[r²SCAN] InSbSn (R3m), Cd_In defect (site 1 of 2), 1 in 8: cell parameter a = 4.279 Å, lattice parameter c = 33.77 Å, avg. dopant–NN distance (6 neighbors) = 3.164 Å, change in cell volume per atom = -0.287 %
[GGA-PBEsol] (1 0 0) C5NbZr5 surface (C2/m), 9.8 Å film: work function = 3.43 eV
[GGA-PBEsol] Ta10CuPd (P-1): N(E) within ~0.4 eV of EF = 0.819 states/eV per atom, polycrystalline shear modulus in the Voigt-Reuss-Hill approximation = 64.58 GPa, Hill Young's modulus EH = 175.6 GPa, ω_max(Γ) of the simulation cell = 184.2 1/cm, formation energy referenced to the C2/m phases of Ta5Cu and Ta5Pd = 6.147 meV/atom, νH = 0.360
[MACE-MPA-0 (machine-learned potential)] (1 0 0) Al2FeMn surface (I-4m2), 3.6 Å film: surface energy σ = 1.70 J m-2
[WC] (1 0 1) Cu4Pd5 surface (I4/mmm), 10.1 Å film (remark: doubtful: it includes the strain energy of another functional's geometry): surface energy σ = 2.04 J m-2
[r²SCAN] Ge5Sn2 (P-1), V_Sn (q = 0) defect (next to 2 Ge and 2 Sn), 28-atom cell: N(E) within ~0.4 eV of EF = 0.231 states/eV per atom
[PET-OMat-S (machine-learned potential)] (11-20) ordered LiMg0.5Zn0.5N surface (R3m), 5.2 Å film: surface energy σ = 1.18 J m-2
[r²SCAN] Ba2Hf3O8 (C2/m): B0 = 114 GPa
[WC] Cs2H6NaSc (Fm-3m): computed bandgap energy = 2.60 eV
[r²SCAN] ordered CdS0.2Se0.8 (I-4): electron band mass = 0.10 mₑ
[r²SCAN] Au4PtSc5 (P4/mmm), Mg_Sc defect (site 2 of 3), 1 in 20 (remark: doubtful: the k-mesh, or the interpolation on it, may be too coarse): cell parameter a = 3.353 Å, lattice parameter c = 16.87 Å
[PET-MAD-S 1.6 (machine-learned potential)] Al4As2GaN3 (P1): polycrystalline shear modulus in the Voigt-Reuss-Hill approximation = 75.84 GPa, Hill Young's modulus EH = 190.9 GPa, ω_max(Γ) of the simulation cell = 632.3 1/cm, formation energy referenced to the C2 phases of Ga5N3As2 and Al5N3As2 = 14.47 meV/atom, νH = 0.259, hardness (Vickers, empirical estimate) = 11.45 GPa
[HSE06] (11-20) CNNb2 surface (P-6m2), 4.5 Å film: N(E) within ~0.2 eV of EF = 0.475 states/eV per atom
[SevenNet-0 (machine-learned potential)] Ca4AuZn (P4/mmm), neutral Au vacancy, 24-atom cell, from the pure elements: formation energy = 1.74 eV
[HSEsol] Ca2AgCu2 (C2/c): computed bandgap energy = 0.00 eV
[rVV10] CdI2-type silicon disulfide, vanadium replacing silicon, 1 in 9: energy of substitution = -0.44 eV
[r2SCAN+rVV10] Nb5C4N (R-3m): N(E) within ~0.4 eV of EF = 0.371 states/eV per atom
[PET-OMAD-S (machine-learned potential)] dipotassium disulfide (KS) (P-62m): heat of formation = -0.96 eV per atom [experimental value: formation enthalpy = -432 kJ/mol for K2S2 (powder, 298.15 K, National Bureau of Standards selected value from evaluated thermochemical measurements)]
[GGA-PBEsol] (11-20) CoFeNi2 surface (P-3m1), 4.9 Å film: N(E) within ~0.2 eV of EF = 1.291 states/eV per atom, spin polarization near EF = -70.19 %, max. atomic spin moment ms = 2.953 μ_B
[PBEsol0] AgGa3As2Se2 (P-4m2): computed widest gap in the density of states around EF = 1.502 eV, computed highest occupied to lowest unoccupied eigenvalue gap = 1.502 eV
[r²SCAN] MoCrAs4 (Cm): cell parameter a = 8.968 Å, unit-cell edge length b = 3.272 Å, lattice parameter c = 7.575 Å, mass density = 7.706 g/cm³, average nearest-neighbor distance = 2.507 Å, lattice angle β of the conventional cell = 119.8 °
[PET-OMat-S (machine-learned potential)] (1 1 0) CuNi4 surface (I4/m), 11.7 Å film: surface energy σ = 2.56 J m-2
[r²SCAN] (11-20) AgBaF6 surface (R-3m), 11.3 Å film: average nearest-neighbor distance = 2.078 Å, slab thickness d between the centres of the outermost atoms = 10.31 Å, minimum interatomic distance = 1.919 Å
[vdW-DF-cx] C3GaTi4 MAX phase, N_C defect (site 2 of 2), 16.7% N: N(E) within ~0.4 eV of EF = 0.322 states/eV per atom
[rVV10] BrCl2LiMg (P2_1/m): transverse acoustic velocity vT in polycrystalline form = 2.073 km s⁻¹, θD from the mean sound velocity = 244.2 K
[MS0] Al6Au2Pd (Immm) (remark: doubtful: it includes the strain energy of another functional's geometry): heat of formation = -0.65 eV per atom
[GGA-PBEsol] Ba2LaNbO6 (P2_1/c), V_Ba (q = 0) defect, 40-atom cell: computed widest gap in the density of states around EF = 3.208 eV, computed highest occupied to lowest unoccupied eigenvalue gap = 0.000 eV
[HSE06] Rb2Au2SeTe (Amm2) (remark: doubtful: the cells may differ in a second way, such as a distortion that only some of them made, so their differences needn't come from the stated change): computed minimum direct band gap = 2.783 eV
[r²SCAN] C3N4Zr7 (C2/m), B_N defect (site 1 of 2), 1 in 12: N(E) within ~0.4 eV of EF = 0.238 states/eV per atom
[GGA-PBEsol] BaBi4In (F-43m), Sb_Bi defect, 25% Sb: N(E) within ~0.4 eV of EF = 0.489 states/eV per atom
[HSE06] (11-20) AsI6MnTl surface (P312), 3.7 Å film: ionization potential = 6.40 eV
[HSE06] HfPtSe6Sn, Sb_Sn defect in a sheet, 1 in 4: computed widest gap in the density of states around EF = 0.550 eV, computed highest occupied to lowest unoccupied eigenvalue gap = 0.401 eV, total spin moment per cell = 1 μ_B, max. atomic spin moment ms = 0.114 μ_B